Computed values

When monoclinic cobalt pyrovanadate(010) surface (C2/m) (slab thickness = 4.2 Å) is calculated with GGA-PBEsol, the net spin moment is 0.55 Bohr magnetons per atom.

We ran r2SCAN+D3(BJ) on a neutral Zn vacancy in Rb2ZnGe (Cmcm) (32-atom cell, from the pure elements) and found that its ΔE_f is 1.73 eV.

We ran HSE on CdO (Fm-3m) and found that its volume is 13.0 A^3/atom. When it is measured, the volume is 12.94 Å³/atom (diffraction).

When arsenic at the sulfur position (AsS) in tetragonal Be₂SSe (I-42d) (1-in-8 replacement) is calculated with SOGGA11, the ΔE_sub is 2.62 eV.

We ran rMS-RPBEl on GeTiTe3 (R-3) and found that its net spin moment is 0.11 Bohr magnetons per atom.

When a neutral Mo interstitial in Mo6MnTe6 (C2/m) (26-atom cell, from the pure elements) is calculated with r2SCAN+rVV10 (remark: not the ground state; doubtful), the ΔE_f is 2.79 eV.

When the (110) surface of Pt3Sn4 (C2/m) (8.0 Å film) is calculated with HSE, the N(E) within ~0.2 eV of E_F is 0.423 states/eV per atom.

When lead at the gallium position (PbGa) in hexagonal gallium(II) sulfide (with 25% lead) is calculated with HSE06+D3(BJ), the theoretical ε(lowest unoccupied) − ε(highest occupied) is 0.000 eV.

When hafnium at the zirconium position (HfZr) in hexagonal ZrNbN₂ (P6₃mc) (with 12.5% hafnium) is calculated with GGA-PBEsol (remark: doubtful: the cells may differ in a second way, such as a distortion that only some of them made, so their differences needn't come from the stated change), the N(E) within ~0.4 eV of E_F is 0.388 states/eV per atom.

We ran AM05 on trigonal Y₂ZrZn₃(10-10) surface (P-3m1) (slab thickness = 8.4 Å) and found that its N(E) within ~0.2 eV of E_F is 1.091 states/eV per atom.

When rhombohedral Rb₂CdSnCl₆(10-10) surface (R-3) (slab thickness = 8.7 Å) is calculated with DFT-LDA, the E_vac − E_VBM is 6.57 eV.

We ran PBEsol+DMFT on orthorhombic NbCo₅ (Cmmm) and found that its long-time d-shell moment in the paramagnet (maximum over sites) is 0.582 μ_B, its largest unscreened (instantaneous) d-shell local moment is 1.738 μ_B and its QP mass enhancement is 1.858.